Formula  Space group  System  measured  Functional  Remark  Result
CaLa$_{5}$S$_{8}$  I$\bar{4}$  -  -  DFT (r2SCAN)  -  lattice parameter a 8.725 Å; unit cell dimension c 8.758 Å; density ρ 4.937 g/cm³; mean NN distance 2.911 Å
Co$_{2}$Pt$_{5}$Ni$_{3}$  C2/m  (001)-plane biaxial strain: +0.8%  -  PBEsol+DMFT  -  maximum PM-phase persistent d-shell moment 1.405 μ_B; largest instantaneous d-shell moment m$_{inst}$ 1.842 μ_B; m*/m$_{band}$ 2.334
Pd9CuSn2  P4/mmm  +1% uniaxial strain along [110]  -  PET-OMat-S (machine-learned potential)  -  strain-induced change in total energy 0.460 meV per atom; tension-positive uniaxial stress 0.938 GPa
strontium yttrium tantalate  P2$_{1}$/c  at 4 GPa  Sr2YTaO6 (P21/c) at ambient pressure: volume 14.04 Å³/atom (293 K, diffraction)  PET-OMat-S (machine-learned potential)  -  average volume per atom 14.0 Å³ per atom
NbIr$_{3}$  P6$_{3}$/mmc  -  -  HISS+SOC  -  theoretical E$_{gap}$ 0.00 eV
FeH3  Pm-3m  -  -  DFT-PBEsol  -  bulk elastic modulus 230 GPa
MgVN$_{2}$  P6$_{3}$/mmc  -  -  OFR2  -  mean density of states in a window of roughly ±0.2 eV centred on E$_{F}$ 0.238 states/eV per atom; spin polarisation near the Fermi level -61.60 %; maximum site-projected spin moment 0.789 μ_B
MgSn  Pm$\bar{3}$m  -  -  PBEsol+SOC  -  mean density of states in a window of roughly ±0.2 eV centred on E$_{F}$ 0.482 states/eV per atom
C$_{2}$H$_{6}$N$_{10}$S$_{2}$  P$\bar{1}$  (001)-plane biaxial strain: -1%  -  r2SCAN+D3(BJ)  -  strain-induced change in total energy 0.332 meV per atom; mean in-plane normal stress in the tension-positive convention -0.517 GPa
Ti$_{5}$Fe$_{4}$Ir  P4/mmm  -  -  DFT (r2SCAN)  doubtful  elastic constant C$_{13}$ -1.80 GPa; elastic constant C$_{33}$ 159.7 GPa; elastic constant C$_{44}$ 58.62 GPa; maximum site-projected spin moment 1.745 μ_B; VRH Poisson's ratio 0.062; longitudinal sound speed in the polycrystalline material 4.437 km s⁻¹
LaInZnTeSe$_{2}$  Pm  -  -  PET-OMAD-S (machine-learned potential)  -  average volume per atom 30.1 Å³ per atom
Nb$_{3}$W$_{2}$Mo$_{3}$  Immm  (001)-plane biaxial strain: +1%  -  hybrid DFT (HSE06)  -  theoretical E$_{gap}$ 0.00 eV
RuPtNi$_{3}$Al$_{5}$  P4mm  -  -  SCAN  doubtful: it includes the strain energy of another functional's geometry  formation enthalpy -0.90 eV per atom
Y$_{3}$Sc$_{2}$SiTe$_{5}$  C2/m  (010)-plane biaxial strain: +1.6%  -  DFT (r2SCAN)  -  lattice parameter a 13.75 Å; unit cell dimension b 5.968 Å; unit cell dimension c 8.626 Å; density ρ 5.066 g/cm³; mean NN distance 2.916 Å; min. Si–1NN distance 2.774 Å
Na$_{3}$SiTe$_{3}$  C2/m  -  -  sX-LDA  -  theoretical lowest direct bandgap 1.845 eV
La$_{4}$CoBi$_{2}$  I4/mmm  -  -  PBEsol+DMFT  -  maximum PM-phase persistent d-shell moment 0.087 μ_B; largest instantaneous d-shell moment m$_{inst}$ 1.387 μ_B; m*/m$_{band}$ 1.027
C$_{4}$H$_{10}$O  P1  at 1.5 GPa  -  vdW-DF3-opt1  -  theoretical E$_{gap}$ 6.03 eV
Ir$_{3}$NiSi$_{2}$  I$\bar{4}$2d  -  -  hybrid DFT (HSE06)  doubtful: it includes the strain energy of another functional's geometry  relative energy vs. P$\bar{4}$m2 ordering -5.098 meV per atom
BaCaSnBiO$_{6}$  F$\bar{4}$3m  at 12 GPa  -  hybrid DFT (HSE06)  -  theoretical E$_{gap}$ 0.00 eV
CuCoCl3I  P1  -  -  DFT-PBEsol  -  average volume per atom 27.0 Å³ per atom
Ta$_{2}$NbRu$_{3}$  P4/mmm  at 10 GPa  -  PET-OMAD-S (machine-learned potential)  -  average volume per atom 14.9 Å³ per atom
MgAu$_{2}$Al  Fm$\bar{3}$m  -  -  PET-OMat-S (machine-learned potential)  -  formation enthalpy -0.50 eV per atom
SrCoHgGa$_{2}$  P4/mmm  -  -  DFT (LDA)  -  average volume per atom 20.3 Å³ per atom
HfMn$_{2}$Ga$_{5}$  I4/mmm  ferromagnetic order  -  vdW-DF-cx  -  total magnetic moment per atom 0.63 Bohr magnetons per atom